Calculated properties

PBE+D3(BJ) gives Ge2AsP (space group Cm) a length of lattice vector a of 14.96 Å, a lattice constant b of 3.754 Å, a c-axis lattice parameter of 9.216 Å, a crystal density of 4.891 g/cc, an average distance from each atom to its closest neighbor of 2.398 Å and an angle between the a and c axes of the conventional cell of 98.62 degrees.
DFT (PBE) gives the Ga(Si) defect (site 5 of 7) in SnSi7C8 (space group R3m) (with 14.3% gallium) a length of lattice vector a of 3.167 Å, a c-axis lattice parameter of 63.31 Å, an average nearest-neighbor distance at the 4-coordinate dopant site of 2.007 Å and an atomic volume change ΔΩ/Ω0 of 2.426 %.
DFT (PBE) gives the N(O) defect (site 2 of 3) in Ti3ZrO8 (space group C222) (sublattice concentration 1/24) a length of lattice vector a of 5.454 Å, a lattice constant b of 10.01 Å, a c-axis lattice parameter of 5.468 Å, an average nearest-neighbor distance at the 3-coordinate dopant site of 2.077 Å and an atomic volume change ΔΩ/Ω0 of 0.409 %.
DFT (PBEsol) gives ZnCd3Se4 (space group P3m1) a length of lattice vector a of 4.207 Å and a c-axis lattice parameter of 13.87 Å.
DFT (PBEsol) predicts that the Ga(Si) defect (site 3 of 4) in TiHfSi4 (space group Amm2) (with 25% gallium) has a length of lattice vector a of 3.624 Å, a lattice constant b of 3.629 Å, an average nearest-neighbor distance at the 8-coordinate dopant site of 2.670 Å and an atomic volume change ΔΩ/Ω0 of 2.232 %.
DFT (PBE) predicts that the As(Ge) defect in PbGe (space group F-43m) (sublattice concentration 1/16) has a length of lattice vector a of 6.455 Å, an average nearest-neighbor distance at the 4-coordinate dopant site of 2.841 Å and an atomic volume change ΔΩ/Ω0 of 0.731 %.
r2SCAN meta-GGA gives SrCaTi2O6 (space group I-42m) a length of lattice vector a of 5.432 Å and a c-axis lattice parameter of 7.829 Å.
DFT (PBE) gives L12 Ag3Au (space group Pm-3m) a length of lattice vector a of 4.145 Å, a crystal density of 12.13 g/cc, an average distance from each atom to its closest neighbor of 2.931 Å and a minimum atomic pair distance r_min of 2.931 Å.
rev-vdW-DF2 gives W2NbTaSe8 (space group Pmm2) a length of lattice vector a of 3.373 Å, a lattice constant b of 12.95 Å and a c-axis lattice parameter of 5.849 Å.
DFT (PBE) gives the Ga(Si) defect in HgCu2SiSe4 (space group I-4) (sublattice concentration 1/4) a length of lattice vector a of 5.716 Å, a c-axis lattice parameter of 11.55 Å, an average nearest-neighbor distance at the 4-coordinate dopant site of 2.461 Å and an atomic volume change ΔΩ/Ω0 of 0.569 %.
PBE+D3(BJ) gives the Bi(Zn) defect in a sheet of In2ZnS4 (biaxially strained in plane by +1.2%, doped at 1 in 4) a length of lattice vector a of 3.962 Å, an out-of-plane distance between the outermost atoms of 9.765 Å, an average nearest-neighbor distance at the 3-coordinate dopant site of 2.635 Å and a change in the in-plane area per atom of 0.000 %.
DFT (PBE) predicts that β-Li3PO4 (space group Pmn21) has a length of lattice vector a of 6.148 Å, a lattice constant b of 5.275 Å, a c-axis lattice parameter of 4.898 Å, a crystal density of 2.421 g/cc, an average distance from each atom to its closest neighbor of 1.704 Å and an average distance between P and its 4 nearest neighbours of 1.560 Å. In experiments on it, a = 6.115, b = 5.234, c = 4.845 Å (on the paper's own axes) and the density is 2.48 g/cm³ (lithiophosphate, X-ray).